Simulation summary

* 4H-Cu, +1% [11-20] uniaxial strain: EAM (force field) lowest optical phonon at the zone centre (negative if imaginary) 74.52 cm⁻¹
* MnPSe3 (C2/m): LDA+U hole mass (harmonic mean over directions) 0.659 m_e, largest spin moment on one atom 4.392 μB [observed: MnPSe3 (layered rhombohedral, R-3): ordered moment 4.666 μB (powder, for Mn, 15 K, neutron magnetic PDF)]
* Ni2AuAg (Pmm2), -3% uniaxial strain along [100]: DFT (PBEsol) lattice constant a 2.635 Å, lattice constant b 4.345 Å, lattice constant c 4.776 Å, density 12.82 g/cm³, mean distance to the nearest neighbour 2.635 Å, shortest distance from Ag to its first shell of neighbours 2.635 Å
* In4Se3S (Cm), -1.5% biaxial strain in the (100) plane: r²SCAN+D3(BJ) theoretical band gap 1.09 eV
* TiWCN (P-3m1), +0.75% (0001) biaxial strain: WC (remark: doubtful: it includes the strain energy of another functional's geometry) energy relative to the unstrained cell 0.096 meV/atom
* AlGaIn2S6 (R3): DFT (PBE) hole mass (harmonic mean over directions) 0.658 m_e
* orthorhombic TiBaO3, under 10 GPa: DFT (PBEsol) change in volume -6.002 %
* HfZrO4 (Pmmn): DFT (PBE) lattice constant a 3.608 Å, lattice constant b 3.608 Å, lattice constant c 10.49 Å, density 8.113 g/cm³, mean distance to the nearest neighbour 2.076 Å, shortest distance from Zr to its first shell of neighbours 2.075 Å
* IrPt2NiSi4 (Pm): LAK density of states within about 0.2 eV of the Fermi level 0.228 states/eV per atom
* AgScSe2 (P212121), with the lattice vectors of LuAgSe2: DFT-LDA theoretical band gap 0.78 eV
* LuTiGe (P4/nmm): revPBE density of states within about 0.2 eV of the Fermi level 0.833 states/eV per atom
* HfNbTi2O8 (Pmmm), -1% biaxial strain in the (001) plane: SevenNet-0 (machine-learned potential) volume 11.4 Å³ per atom